{"formula": "Hf2 S4 Se2 Sn1", "sg": "P3m1, trigonal", "case": "under 2 GPa", "xc": "OFR2", "mh* (harmonic average over directions) [m₀]": 0.333}
{"formula": "ScCr5", "sg": "C2/m", "xc": "PBEsol", "ΘD (elastic) [K]": 479.8}
{"formula": "C40H42", "sg": "P-1", "case": "at 1 GPa", "xc": "HSE06+D3(BJ)", "remark": "doubtful", "mh* (harmonic average over directions) [m₀]": 2.850}
{"formula": "Se5 Ta2", "sg": "Pmmn, orthorhombic", "case": "-1% (001) biaxial strain", "xc": "rVV10", "mh* (harmonic average over directions) [m₀]": 0.616, "strain energy [meV per atom]": 1.112, "mean biaxial stress (tension positive) [GPa]": -0.567}
{"formula": "C₁₄H₁₄Cl₂HgN₂O", "sg": "P1̄, triclinic", "xc": "rVV10", "theoretical bandgap energy [eV]": 1.91}
{"formula": "N3 Zr4", "sg": "Cmmm, orthorhombic", "case": "-1.2% (001) biaxial strain", "xc": "PET-OMAD-S (machine-learned potential)", "strain energy [meV per atom]": 4.333, "mean biaxial stress (tension positive) [GPa]": -4.329}
{"formula": "elemental chlorine", "sg": "Pbca, orthorhombic", "xc": "r2SCAN+D3(BJ)", "cell volume per atom [Å^3/atom]": 27.4, "experiment": "Cl (Cmce): volume 29.12 Å³/atom (160 K, diffraction)"}
{"formula": "strontium dichloride", "sg": "P6₃/mmc, hexagonal", "xc": "LDA", "theoretical lowest direct bandgap [eV]": 3.428, "experiment": "SrCl2 (Fm-3m): band gap 7.5 eV (Cl K and L2)"}
{"formula": "Hf3NbRh12", "sg": "Im-3m", "case": "at 2 GPa", "xc": "PET-MAD-S 1.6 (machine-learned potential)", "cell volume per atom [Å^3/atom]": 14.7}
{"formula": "Pb3 S1 Se1 Sn1 Te2", "sg": "Pmm2, orthorhombic", "case": "+1.6% (001) biaxial strain", "xc": "PBEsol", "cell volume per atom [Å^3/atom]": 30.3}
{"formula": "Mg1 Ni2 O5", "sg": "Cmcm, orthorhombic", "case": "AFM stacking of FM (110) layers", "xc": "GAM", "remark": "doubtful: it includes the strain energy of another functional's geometry", "ΔE relative to the ferromagnetic (FM) start [meV per Ni atom]": -11.73}
{"formula": "Se5 Te1 W3", "sg": "Cm, monoclinic", "xc": "rev-vdW-DF2", "remark": "doubtful", "conduction-band effective mass [m₀]": 0.50}
{"formula": "elemental nitrogen", "sg": "C222₁, orthorhombic", "xc": "M06-SX", "E_onset (α = 10 μm⁻¹) [eV]": 11.07, "optical reflectivity at a wavelength of 589 nm [%]": 2.213, "index of refraction n for 589 nm light": 1.349, "optical extinction coefficient at a wavelength of 589 nm": 0.000, "index of refraction n for 193 nm light": 1.411, "optical extinction coefficient at a wavelength of 193 nm": 0.000, "experiment": "N2 (solid): refractive index 1.22 (4 K)"}
{"formula": "Pt2 S3 Se3 Zr1", "sg": "P3m1, trigonal", "xc": "r2SCAN+D3(BJ)", "bulk modulus K [GPa]": 46}
{"formula": "CrSnS2", "sg": "R-3m", "case": "spins up-up-down", "xc": "HSE06", "net magnetic moment μ [Bohr magnetons per atom]": 0.25}
{"formula": "Cl5 Cs2 In1", "sg": "P4/mmm, tetragonal", "case": "[100] axis strained uniaxially by +0.5%", "xc": "HSE06", "theoretical lowest direct bandgap [eV]": 4.411, "strain energy [meV per atom]": 0.049, "stress along the uniaxial loading direction (positive for tension) [GPa]": 0.079}
{"formula": "Cu1 Ga2 P1 S2", "sg": "I4̄m2, tetragonal", "case": "[001] axis strained uniaxially by +3%", "xc": "AM05", "conduction-band effective mass [m₀]": 0.13}
{"formula": "Al1 Ga2 In1 Sb4", "sg": "P4̄2m, tetragonal", "xc": "r²SCAN", "mh* (harmonic average over directions) [m₀]": 0.088, "Voigt–Reuss–Hill shear modulus [GPa]": 29.77, "Young's modulus E in the Hill approximation [GPa]": 74.91, "elastic modulus C11 [GPa]": 79.46, "elastic modulus C12 [GPa]": 37.18}
{"formula": "Mg1 Ni5 Sn1", "sg": "P4/mmm, tetragonal", "case": "constrained to the MgPd₅Sn lattice", "xc": "r²SCAN", "polycrystalline transverse sound velocity [km/s]": 1.860, "ΘD (elastic) [K]": 239.3}
{"formula": "SrMg2Hg2", "sg": "I4/mmm", "xc": "PBEsol", "cell volume per atom [Å^3/atom]": 25.8}
{"formula": "Cu2 La1 Ni2 Ti1", "sg": "P3̄m1, trigonal", "xc": "HSE06", "theoretical bandgap energy [eV]": 0.00}
{"formula": "orthorhombic AgCNS", "case": "[001] axis strained uniaxially by -2%", "xc": "evGW0@r2SCAN", "theoretical lowest direct bandgap [eV]": 4.057}
{"formula": "Al1 Co3 Ti2", "sg": "Cmmm, orthorhombic", "xc": "EAM (force field)", "remark": "without LO-TO splitting", "highest phonon wavenumber at q = 0 (without LO–TO splitting) [cm^-1]": 308}
{"formula": "F6 Re1 Sn1", "sg": "R3̄, rhombohedral", "xc": "SevenNet-l3i5 (machine-learned potential)", "cell volume per atom [Å^3/atom]": 17.7}
{"formula": "Fe1 Hf5 Zn4", "sg": "P4/mmm, tetragonal", "xc": "r²SCAN", "remark": "without LO-TO splitting", "highest phonon wavenumber at q = 0 (without LO–TO splitting) [cm^-1]": 203}
{"formula": "Ba1 La1 Mn2 S5", "sg": "P4/mmm, tetragonal", "case": "+0.75% (001) biaxial strain", "xc": "OFR2", "net magnetic moment μ [Bohr magnetons per atom]": 0.99}
{"formula": "zinc(II) sulfide", "sg": "P3m1, trigonal", "xc": "r²SCAN", "cell volume per atom [Å^3/atom]": 19.6, "experiment": "ZnS (P63mc): volume 19.81 Å³/atom (diffraction)"}
{"formula": "Au1 C6 F5", "sg": "Cmcm, orthorhombic", "xc": "optPBE-vdW", "theoretical bandgap energy [eV]": 1.86}
{"formula": "As1 Bi1 Y2", "sg": "P4/mmm, tetragonal", "xc": "PBEsol", "cell volume per atom [Å^3/atom]": 27.1}
{"formula": "CrAu3", "sg": "Pm-3m", "case": "-2% biaxial strain in the (001) plane", "xc": "PBEsol", "cell volume per atom [Å^3/atom]": 16.4}
{"formula": "Cr2B", "sg": "I4/mcm", "case": "+2% biaxial strain in the (001) plane, other dimensions held", "xc": "LDA", "electronic density of states near the Fermi level (within about 0.2 eV) [states/eV per atom]": 0.978}
{"formula": "Mg1 Mo1 N2", "sg": "P3m1, trigonal", "case": "ordered, space group P3m1, 25% unlike pairs", "xc": "LDA", "remark": "doubtful: it includes the strain energy of another functional's geometry", "energy per atom referenced to the P63/mmc atomic arrangement [meV per atom]": 393.5}